HSE run on ScSeCl, 2D form finished: calculated largest energy gap near the Fermi level = 2.409 eV, calculated electronic gap between occupied and empty levels = 2.409 eV
HSE12s run on MgPbSe2 [C2/m] finished: calculated largest energy gap near the Fermi level = 1.174 eV, calculated electronic gap between occupied and empty levels = 1.174 eV
r²SCAN-L run on cubic Hf3N4 finished: calculated largest energy gap near the Fermi level = 1.269 eV, calculated electronic gap between occupied and empty levels = 1.269 eV [measured: band gap 2.05 eV (soft X-ray absorption and emission spectroscopy)]
r²SCAN+rVV10 run on LiYW2O8 [P2/c], Hg substituting for Li, 1 in 4 finished: calculated largest energy gap near the Fermi level = 2.931 eV, calculated electronic gap between occupied and empty levels = 0.239 eV
M06-SX run on CsH2AsO4 [Fdd2, no. 43], S-for-O substitution (S_O) (site 1 of 2), substituted fraction x = 1/16 finished: calculated largest energy gap near the Fermi level = 5.261 eV, calculated electronic gap between occupied and empty levels = 5.261 eV
HSE run on YScN2 [Cmmm], O substituting for N (site 4 of 4), 1 in 24 (remark: doubtful: the k-mesh, or the interpolation on it, may be too coarse) finished: calculated largest energy gap near the Fermi level = 1.008 eV
r²SCAN+D3(BJ) run on YH6Cu3O6Cl3 [P-3m1, no. 164], Se-for-Cl substitution (Se_Cl) (14-fold site), substituted fraction x = 1/6 (remark: not the ground state) finished: calculated largest energy gap near the Fermi level = 1.978 eV, calculated electronic gap between occupied and empty levels = 0.000 eV
DD-r²SCANH run on ZnTlLiSe2 [P3m1, no. 156] finished: calculated largest energy gap near the Fermi level = 1.772 eV, calculated electronic gap between occupied and empty levels = 1.772 eV
r²SCAN+rVV10 run on Al3InP2As2 [P3m1, no. 156] finished: calculated largest energy gap near the Fermi level = 1.837 eV, calculated electronic gap between occupied and empty levels = 1.837 eV
HSE run on In2Sc3YN6 [P2/m, no. 10], C-for-N substitution (C_N) (next to 4 In and 2 Sc), substituted fraction x = 1/12 finished: calculated largest energy gap near the Fermi level = 0.716 eV, calculated electronic gap between occupied and empty levels = 0.000 eV, cell spin magnetic moment = 1 Bohr magnetons, largest on-site spin moment = 0.298 Bohr magnetons
HSE run on Al6P2As3Sb [P3m1, no. 156] finished: calculated largest energy gap near the Fermi level = 1.141 eV, calculated electronic gap between occupied and empty levels = 1.141 eV
HSE run on Zn2HgS2Te [P3m1, no. 156], P-for-S substitution (P_S) (next to 1 Hg and 3 Zn), substituted fraction x = 1/8 finished: calculated largest energy gap near the Fermi level = 0.965 eV, calculated electronic gap between occupied and empty levels = 0.000 eV
evGW0@r²SCAN run on B3Si [Imma], Se substituting for Si (site 1 of 2), 1 in 16 finished: calculated largest energy gap near the Fermi level = 1.859 eV, calculated electronic gap between occupied and empty levels = 1.859 eV [measured: undoped B3Si (Imma): band gap 2.0 eV (diffuse reflectance)]
LDA run on Zn3Cd3Mg2S8 [Pm, no. 6], neutral vacancy on the Cd sublattice (V_Cd) (site 2 of 3), 32-atom supercell finished: calculated largest energy gap near the Fermi level = 1.529 eV, calculated electronic gap between occupied and empty levels = 0.000 eV
AM05 run on zinc-blende HgS, Pb-for-Hg substitution (Pb_Hg), substituted fraction x = 1/16 finished: calculated largest energy gap near the Fermi level = 0.343 eV, calculated electronic gap between occupied and empty levels = 0.343 eV [measured: HgS (F-43m): optical gap 0.54 eV (film, absorption edge from transmission and reflection)]
DD-RSH-CAM run on scheelite HfGeO4, Mg-for-Hf substitution (Mg_Hf), substituted fraction x = 1/4 finished: calculated largest energy gap near the Fermi level = 4.407 eV, calculated electronic gap between occupied and empty levels = 1.930 eV, cell spin magnetic moment = 2 Bohr magnetons, largest on-site spin moment = 0.695 Bohr magnetons